DFT results

Sr2RhTaO6 [I4/m] by hybrid DFT (HSE06) → theoretical lowest direct bandgap 3.08 eV
WMgO<sub>4</sub> [Cmcm, orthorhombic] by hybrid DFT (HSE06) → theoretical lowest direct bandgap 6.37 eV; vs measured: WMgO4 (P2/c): optical gap 4.17 eV (at an unstated temperature, by ultraviolet–visible spectroscopy, on a sample made by solid-state reaction)
PaRbSe<sub>3</sub> [Pm-3m, cubic] by hybrid DFT (HSE06) → theoretical lowest direct bandgap 1.60 eV
Li4GeO4 [Cmcm] by hybrid DFT (HSE06) → theoretical lowest direct bandgap 6.23 eV